Calculated properties

Within PET-OMat-S (machine-learned potential), TiWCu2 in P4/mmm is found to have a volume of 14 Å³/atom.
Within PBE+D3(BJ), La₄AgHgCu₂Sb₈ in No. 121 (remark: doubtful) is found to have a density of states within about 0.4 eV of the Fermi level of 0.196 states/eV per atom.
wurtzite magnesium sulphide was studied in DFT (PBE), where its bulk modulus equals 54 GPa. In experiments on MgS (Fm-3m), the bulk modulus is 78.9 GPa.
Cd₃SSeTe in No. 156 was studied in DFT (PBE), where its bulk modulus equals 43 GPa.
PtNiGeSi in No. 6 (+2% biaxial strain in the (100) plane) was studied in r2SCAN+rVV10, where its density of states within about 0.2 eV of the Fermi level equals 0.274 states/eV per atom.
Ta2S5 in Pmmn was studied in DFT (PBE) (remark: doubtful: it relaxed to a cell whose proportions differ from the given one's by over 8%), where its volume equals 30 Å³/atom.
Within r2SCAN+D4, trigonal tellurium (+0.75% shear strain between [1-100] and [11-20]) is found to have a calculated smallest direct gap of 0.367 eV. Experiment gives unstrained Te (P3121) a band gap of 0.34 eV (300 K).
halite (table salt) (at 2 GPa) was studied in r2SCAN meta-GGA, where its volume equals 20 Å³/atom. Experiment gives NaCl (Fm-3m) at ambient pressure a volume of 22.43 Å³/atom (298 K, diffraction).
Within CHGNet 0.3.0 (machine-learned potential), CdHgZnTe3 in Imm2 (+3% biaxial strain in the (001) plane) is found to have an energy relative to the unstrained cell of 1.751 meV/atom and a mean in-plane stress, positive in tension of 0.279 GPa.
Within LAK, ScPb₂VO₆ in No. 38 (remark: doubtful: it includes the strain energy of another functional's geometry) is found to have a formation energy of -2.5 eV/atom.
Fe₂CoPd in No. 10 was studied in DFT-LDA, where its magnetic moment equals 1.8 μB/atom.
Within PW91, nickel monoantimonide (NiSb) in No. 216 is found to have a density of states within about 0.2 eV of the Fermi level of 0.851 states/eV per atom, a mean Fermi velocity of 6.650 10⁵ m/s and an energy relative to the P63/mmc structure of 427.4 meV/atom.